Calculated properties

crystal, symmetry, system, method, remark, result, measured
Zn5CdS4Se2, "P3m1, no. 156", [11-20]–[1-100] shear strain: +1.12%, PET-MAD-S 1.6 (machine-learned potential), -, lowest ω_opt(Γ) (< 0 if imaginary) 27.65 1/cm, -
lead titanate, "P2_1/m, no. 11", biaxially strained by +1.5% in the (100) plane, PET-OMAD-S (machine-learned potential), -, volume per atom 15.6 Å³ per atom, "unstrained PbTiO3 (P4mm): volume 12.66 Å³/atom (90 K, diffraction)"
CsH2P, "Cm, no. 8", -, PBEsol, -, polycrystalline transverse sound velocity 1.660 km/s; ΘD (elastic) 199.0 K, -
InAuRb2Br4, "P2/m, no. 10", -, MACE-MPA-0 (machine-learned potential), -, shear modulus (VRH average) 3.54 GPa; modulus of elasticity (Hill average) 9.31 GPa; Poisson's ratio νH in the Hill approximation 0.317; longitudinal wave velocity of the polycrystalline aggregate 1.827 km/s; polycrystalline transverse sound velocity 0.946 km/s; ΘD (elastic) 90.59 K, -
ordered Mg0.4Cd0.2Zn0.4Se, "I-4m2, no. 119", -, MACE-MPA-0 (machine-learned potential), -, lowest ω_opt(Γ) (< 0 if imaginary) 37.44 1/cm, -
W2TiMoSi4, Pm, -, MACE-MPA-0 (machine-learned potential), -, shear modulus (VRH average) 76.85 GPa; modulus of elasticity (Hill average) 204.2 GPa; Poisson's ratio νH in the Hill approximation 0.329; longitudinal wave velocity of the polycrystalline aggregate 5.773 km/s; polycrystalline transverse sound velocity 2.916 km/s; ΘD (elastic) 400.8 K, -
strontium peroxide, "Cmcm, no. 63", biaxially strained by +2% in the (001) plane, PBEsol, -, E_strain 5.262 meV atom⁻¹; average in-plane stress (tensile positive) 2.326 GPa, -
SnZnLi2S2Se2, "C2, no. 5", -, r²SCAN, -, ρ_calc 3.835 g/cm^3; average nearest-neighbour interatomic distance 2.407 Å; unit-cell parameter a 13.01 Å; unit cell dimension b 5.566 Å; cell parameter along the c axis 5.553 Å; lattice parameter β (conventional cell) 115.2 degrees, -
Sn2Au2La, "I4/mmm, no. 139", -, MACE-MPA-0 (machine-learned potential), -, formation enthalpy -0.56 eV per atom, -
ordered Hf0.5Ti0.5S2, "Imma, no. 74", -, LDA, -, shear modulus (VRH average) 33.12 GPa; modulus of elasticity (Hill average) 82.48 GPa; Poisson's ratio νH in the Hill approximation 0.245; longitudinal wave velocity of the polycrystalline aggregate 4.429 km/s; polycrystalline transverse sound velocity 2.574 km/s; ΘD (elastic) 315.2 K, -
Hg3K6O, "C2/m, no. 12", -, HSE03, -, theoretical band gap Eg 0.00 eV, -
Sn2Pb3SeTe4, "R-3m, no. 166", -, PBEsol0, -, volume per atom 31.4 Å³ per atom, -
CdNa4N2, "R-3m, no. 166", -, PBEsol, -, volume per atom 17.3 Å³ per atom, -
ordered BiSeI0.25Br0.5Cl0.25, "Cm, no. 8", -, r²SCAN+D4, doubtful: it includes the strain energy of another functional's geometry, mixing enthalpy with respect to Pm Bi2Se2IBr and Pm Bi2Se2BrCl 2.720 meV atom⁻¹, -
ordered Al0.6In0.4P0.8Sb0.2, "P1, no. 1", -, HSE06, -, mean nearest-neighbour (NN) distance of aluminum for a coordination number of 4 2.445 Å, -
InScYN3, "Imm2, no. 44", biaxially strained by -1% in the (001) plane, RS-DDH, -, theoretical lowest direct band-gap energy E_dir 2.338 eV, -
Sb2Sc2SeS3Te2, Cm, -, LDA, doubtful: it includes the strain energy of another functional's geometry, mixing enthalpy with respect to Cm SbScSe2Te and Cm SbScS2Te 15.92 meV atom⁻¹, -
Sn4AgCdMg2Sr2, "C222, no. 21", -, MS-PBEl, -, formation enthalpy -0.45 eV per atom, -
ZnRu2V, "P4/mmm, no. 123", -, PBEsol, -, lowest ω_opt(Γ) (< 0 if imaginary) 38.65 1/cm, -
Cu2AgNi2Pd, "Cmmm, no. 65", -, PBEsol, -, lowest ω_opt(Γ) (< 0 if imaginary) -67.13 1/cm, -
AlGa5N6, "Pmm2, no. 25", -, r²SCAN, -, lowest ω_opt(Γ) (< 0 if imaginary) 109.7 1/cm; average high-frequency dielectric constant 5.241; zero-frequency electronic refractive index (directional average) 2.289, -
SnNaP, "P3m1, no. 156", -, LAK, -, formation enthalpy -0.35 eV per atom, -
NaInGeF6, P312, -, PBEsol, -, total (electronic + ionic) dielectric constant 10.5, -
PbSnIn2, "I-4m2, no. 119", -, PET-OMAD-S (machine-learned potential), doubtful: it relaxed to a cell whose proportions differ from the given one's by over 8%; without LO-TO splitting, top zone-centre optical mode 93 1/cm, -
Sr3Se2Te, "P-3m1, no. 164", -, PET-OMAD-S (machine-learned potential), -, c44 33.89 GPa; Poisson's ratio νH in the Hill approximation 0.239; longitudinal wave velocity of the polycrystalline aggregate 3.950 km/s; polycrystalline transverse sound velocity 2.313 km/s; ΘD (elastic) 241.2 K, -
MgCa2N2, "C2/m, no. 12", "ε_biax = +1% in the (001) plane, all other strains zero", MACE-MPA-0 (machine-learned potential), -, E_strain 1.607 meV atom⁻¹; average in-plane stress (tensile positive) 1.445 GPa, -
LiScAuTl, F-43m, -, PBEsol, -, shear modulus (VRH average) 41.55 GPa; modulus of elasticity (Hill average) 107.7 GPa; c11 111.1 GPa; c12 76.60 GPa; c44 73.76 GPa, -
AsSBr, "P-1, no. 2", -, LDA, without LO-TO splitting, top zone-centre optical mode 335 1/cm, -
V5Fe, Cmmm, -, PBEsol, -, ΘD (elastic) 414.6 K, -
wurtzite cadmium selenide, -, -0.75% axial strain in the [11-20] direction, PBEsol, -, E_strain 0.212 meV atom⁻¹; uniaxial stress (tension positive) -0.322 GPa, -
Cu2SnSiO6, Pmm2, -, HSE06, not the ground state, theoretical band gap Eg 2.75 eV, -
PdNiNb, "I4mm, no. 107", -, PBEsol, -, volume per atom 14.2 Å³ per atom, -